Computed values

Crystal & Symmetry & Case & Method & Remark & Result & experiment \\
\hline
CuSe & Cmcm & +2.25% uniaxial strain along [001] & PET-MAD-S 1.6 (machine-learned potential) & - & strain energy per atom 3.008 meV/atom; longitudinal stress in uniaxial tension (+) or compression (−) 2.117 GPa & - \\
B1 YSe & - & - & r²SCAN & - & electronic DOS in a window of about ±0.2 eV centered on the Fermi energy 0.495 states/eV per atom; Fermi-surface average of v$_{F}$ 8.555 10⁵ m/s & - \\
Li$_{8}$TiO$_{6}$ & R$\bar{3}$ & external pressure of 9 GPa & PBEsol & - & V/N 7.6 Å3/atom & - \\
ZrTi$_{3}$Si$_{2}$Ge$_{2}$ & Pm & - & PBEsol & - & formation energy -0.78 eV atom⁻¹ & - \\
SbBN$_{2}$ & C2/m & (100) biaxial strain, ε = +1.2% & rVV10 & - & V/N 14.3 Å3/atom & - \\
Fe$_{2}$CoPtB$_{4}$ & Pm & - & PET-OMat-S (machine-learned potential) & - & G$_{VRH}$ 106.5 GPa; Young's modulus (Voigt–Reuss–Hill average) 281.4 GPa & - \\
rhombohedral BaTiO$_{3}$ & - & (10$\bar{1}$0) biaxial strain, ε = +0.8% & rigid-ion Morse (force field) & - & lowest q = 0 optical phonon frequency ν$_{opt}$ (minus sign if imaginary) 185.7 cm⁻¹ & - \\
RuNiZnSn & P4mm & on the lattice of FeNiZnSn & rSCAN & - & electronic DOS in a window of about ±0.2 eV centered on the Fermi energy 0.611 states/eV per atom; Fermi-surface average of v$_{F}$ 4.128 10⁵ m/s & - \\
BiSbS$_{3}$ & - & isolated sheet, in-plane ε$_{xx}$ = ε$_{yy}$ = +2.4% & HSE06@PBE & doubtful & ionization potential 6.49 eV & - \\
GeSiN$_{2}$O & Cm & - & PBE & - & V/N 13.1 Å3/atom & - \\
HfZrNb$_{2}$N$_{4}$ & Pmmm & (100) biaxial strain, ε = +2.25% & MACE-MPA-0 (machine-learned potential) & - & V/N 11.8 Å3/atom & - \\
In$_{2}$NSb & Cm & under uniaxial strain of -1.2% in the [100] direction & PBEsol & doubtful: the average over energy may be far from the value at the Fermi level itself, and can even change the other way & electronic DOS in a window of about ±0.2 eV centered on the Fermi energy 0.186 states/eV per atom & - \\
TiHfSiGe & Pmmm & - & PET-OMAD-S (machine-learned potential) & - & V/N 16.4 Å3/atom & - \\
zinc-blende SnC & F-43m & - & PET-OMat-S (machine-learned potential) & - & bulk modulus B$_{0}$ 119 GPa & - \\
PbHfN$_{2}$ & P4/nmm & - & PBEsol & - & harmonic mean of the directional hole effective masses 0.226 m_0 & - \\
SnWS$_{2}$Se$_{2}$ & P2/m & external pressure of 4 GPa & optB88-vdW & - & electronic DOS in a window of about ±0.2 eV centered on the Fermi energy 0.404 states/eV per atom & - \\
YNbO$_{4}$ & P$\bar{4}$m2 & - & GW (G0W0 from PBEsol) & - & computed band gap 2.97 eV & YNbO4 (C2/c): optical gap = 4.1 eV (absorbance spectrum) \\
MgCd$_{3}$Zn$_{2}$Te$_{6}$ & P3m1 & - & PBEsol+D3 & - & CBM effective mass 0.09 m_0 & - \\
CuNi$_{4}$FeS$_{8}$ & F$\bar{4}$3m & under uniaxial strain of +1% in the [111] direction & PET-OMAD-S (machine-learned potential) & - & V/N 14.5 Å3/atom & - \\
Co$_{8}$GeSi$_{7}$ & Pm & - & PBE & - & avg. NN distance at the Co site (10 neighbors) 2.513 angstrom & - \\
TiWCo6 & P4/mmm & - & BLYP & - & electronic DOS in a window of about ±0.2 eV centered on the Fermi energy 0.884 states/eV per atom & - \\
Ir2ZnSi2 & P-3m1 & +1% biaxial strain in the (0001) plane & PBE & doubtful & cell length c 5.310 angstrom; perpendicular strain ε$_{⊥}$ along the (0001) normal -2.665 % & - \\
ZrTi$_{3}$O$_{8}$ & Cmmm & +1.5% shear deformation between [100] and [010] & PBE0 & - & computed E$_{g}$^dir 4.501 eV & - \\
WMoSe4 & P-6m2 & - & PBE+D3(BJ) & - & ρ 8.326 g/cc; average nearest-neighbour interatomic distance 2.532 angstrom; unit-cell edge length a 3.279 angstrom; cell length c 12.76 angstrom; avg. NN distance at the Se site (3 neighbors) 2.532 angstrom & - \\
quartz (SiO$_{2}$) & P3$_{2}$21 & - & PBE & - & single-crystal elastic constant C33 99.62 GPa; single-crystal elastic constant C44 58.08 GPa; Voigt-Reuss-Hill Poisson ratio ν$_{VRH}$ 0.073; longitudinal acoustic velocity (polycrystalline average) 6.112 km/s; polycrystalline shear wave velocity 4.149 km/s; elastic Debye temperature θ$_{D}$ 573.0 K & C33 = 107.2 GPa (alpha quartz, single crystal), C44 = 57.94 GPa (alpha quartz, single crystal), Poisson's ratio = 0.079 (295 K, Voigt-Reuss-Hill average of measured elastic constants), longitudinal speed of sound = 5.8 km/s (quartz), transverse speed of sound = 4.05 km/s (from the elastic constants, on a single crystal), Debye temperature = 574 K (low quartz, from elastic constants, from averaged shear and compressional velocities) \\
NaGdO$_{2}$ & I4$_{1}$/amd & +3% equibiaxial strain in (001), other strain components zero & PBE & - & largest atomic spin magnetic moment 6.803 Bohr magnetons; strain energy per atom 20.42 meV/atom; ⟨σ$_{∥}$⟩ (tension positive) 6.873 GPa & - \\
SnGe6SeTe6 & Cm & - & PBE & - & unit-cell edge length a 7.686 angstrom; b 4.235 angstrom; cell length c 24.49 angstrom; ρ 5.880 g/cc; average nearest-neighbour interatomic distance 2.821 angstrom; cell angle beta (conventional cell) 97.69 deg & - \\
MgZnAsCl & - & isolated sheet, in-plane ε$_{xx}$ = ε$_{yy}$ = -0.5% & PBEsol+D3(BJ) & doubtful & ionization potential 5.03 eV & - \\
Pb3PtS8 & R-3m & - & PBE & doubtful: the gap is so narrow that the bands may be inverted & CBM effective mass 0.74 m_0 & - \\
RuCoSnAl & P4mm & (001) biaxial strain, ε = -2% & r²SCAN & - & total magnetic moment per atom 0.16 μ_B/atom & - \\
Ge$_{3}$Si$_{3}$N$_{8}$ & Cc & - & PBE & - & V/N 11.7 Å3/atom & - \\
Ga$_{2}$BAs$_{3}$ & P3m1 & - & PBE & - & V/N 20.6 Å3/atom & - \\